formula; space group; method; remark; result; lab value
tetragonal TiNbSi; P4/nmm, #129; r2SCAN; -; ΔHf -0.66 eV atom⁻¹; -
beta-Ag2Te; P21/c; r2SCAN+rVV10; -; ΔHf -0.08 eV atom⁻¹; formation enthalpy = -36 kJ/mol (monoclinic, 298 K)
orthorhombic CsAuO; Pnma, #62; r2SCAN+rVV10; -; bulk modulus 21 GPa; -
BeZrN2; Cm; PBE; -; cell volume per atom 11.0 A^3/atom; -
orthorhombic FePO4; Cmcm, #63; r2SCAN+rVV10; -; cell volume per atom 10.7 A^3/atom; FePO4 (P3121): volume = 13.73 Å³/atom (diffraction)
tetragonal KLaTiReO6; P42/mmc, #131; r2SCAN; -; "crystallographic density Dx 6.89 g/cm3; formation energy with respect to competing phases 55 meV atom⁻¹; E_coh per atom 6.19 eV atom⁻¹; Fermi-level density of states 0.05 per eV per atom"; -
AuBe5; F-43m; PBE; -; bulk modulus 140 GPa; -
monoclinic H3PO2; P21, #4; optB86b-vdW; -; net spin moment 0.00 μ_B/atom; -
orthorhombic NiTa5S4; Aem2, #39; r2SCAN; -; "crystallographic density Dx 10.47 g/cm3; formation energy with respect to competing phases 237 meV atom⁻¹; E_coh per atom 6.30 eV atom⁻¹; Fermi-level density of states 0.62 per eV per atom"; -
cubic CaPdPo; F-43m, #216; r2SCAN; -; "crystallographic density Dx 7.55 g/cm3; E_coh per atom 3.83 eV atom⁻¹; Fermi-level density of states 0.01 per eV per atom"; -
B2 RuGa; -; r2SCAN; -; net spin moment 0.00 μ_B/atom; -
tetragonal K2PtBr4; P4/mmm, #123; PBE; -; ΔHf -1.15 eV atom⁻¹; formation enthalpy = -1.367 eV/atom
cubic Cd2Sb2O7; Fd-3m, #227; r2SCAN; -; ΔHf -1.55 eV atom⁻¹; -
monoclinic NiMnS4; P21/c, #14; r2SCAN; the magnetic order is undecided; "highest magnetic moment on any atom 4.22 μB; magnetisation μ0M 0.35 T; magnitude of the spin polarisation P at the Fermi energy 100 %"; -
rhombohedral Cs4SrSn3Se9; R3, #146; r2SCAN; -; net spin moment 0.00 μ_B/atom; -
cubic Ti2TcPt; Fm-3m, #225; r2SCAN; -; bulk modulus 217 GPa; -